Computed values

DFT-PBEsol run on rhombohedral IrAl3 (R-3m), -1.6% uniaxial strain along [1-100] finished: average DOS within approximately ±0.2 eV of the Fermi level = 0.387 states/eV per atom, strain energy = 2.348 meV per atom, uniaxial stress (tension positive) = -3.071 GPa
WC run on monoclinic W2NbGeSi5 (Cm) finished: average DOS within approximately ±0.2 eV of the Fermi level = 0.267 states/eV per atom
DFT-PBEsol run on orthorhombic Nb2TiVSi4 (Pmm2), +2.4% uniaxial strain along [100], other dimensions held finished: average DOS within approximately ±0.2 eV of the Fermi level = 0.536 states/eV per atom, strain energy = 5.877 meV per atom, uniaxial stress (tension positive) = 5.144 GPa
rev-vdW-DF2 run on Hf3Ti2N5 (R-3m) finished: average DOS within approximately ±0.2 eV of the Fermi level = 0.356 states/eV per atom
DFT-PBEsol run on tetragonal Fe3CoPtNi (P4mm) finished: average DOS within approximately ±0.2 eV of the Fermi level = 0.965 states/eV per atom, spin polarization near EF = -63.44 %, largest on-site spin moment = 2.758 Bohr magnetons
DFT-PBEsol run on Sr2HfFeO6 (Fm-3m) finished: average DOS within approximately ±0.2 eV of the Fermi level = 0.372 states/eV per atom, spin polarization near EF = -100 %, shear modulus (VRH average) = 108.2 GPa, modulus of elasticity (Hill average) = 272.2 GPa, elastic stiffness constant C11 = 369.9 GPa, elastic stiffness constant C12 = 96.55 GPa
DFT-PBEsol run on tetragonal Cu3Te2 (P4mm), +1.5% biaxial strain in the (001) plane finished: average DOS within approximately ±0.2 eV of the Fermi level = 0.407 states/eV per atom, strain energy = 2.455 meV per atom, mean in-plane normal stress in the tension-positive convention = 1.440 GPa
MS2 run on PtPdSi2 (Pmc21) finished: average DOS within approximately ±0.2 eV of the Fermi level = 0.246 states/eV per atom
DFT-PBEsol run on MgCu2-type ScAl2 finished: average DOS within approximately ±0.2 eV of the Fermi level = 0.606 states/eV per atom, m.p. = 1648 K; vs experiment: melting point = 1693 K
DFT (LDA) run on NbS2 (P-3m1) finished: average DOS within approximately ±0.2 eV of the Fermi level = 0.537 states/eV per atom, average band velocity magnitude at EF = 4.908 10⁵ m/s
DFT-PBE run on rhombohedral Bi2MnFeO6 (R3) finished: average DOS within approximately ±0.2 eV of the Fermi level = 0.384 states/eV per atom, spin polarization near EF = -100 %, largest on-site spin moment = 3.689 Bohr magnetons
LDA (VWN) run on monoclinic Pt2Ni2Ga3Al3 (Pm), +3% biaxial strain in the (001) plane finished: average DOS within approximately ±0.2 eV of the Fermi level = 0.238 states/eV per atom